How well do first-principles methods describe ErMn6Ge6 (P6/mmm)?

### Lattice constant a
| source | value | notes |
|---|---|---|
| DFT (PBE) | 5.177 Å | calculated |
| measured | 5.221 Å | - |

### Lattice constant c
| source | value | notes |
|---|---|---|
| DFT (PBE) | 8.115 Å | calculated |
| measured | 8.142 Å | - |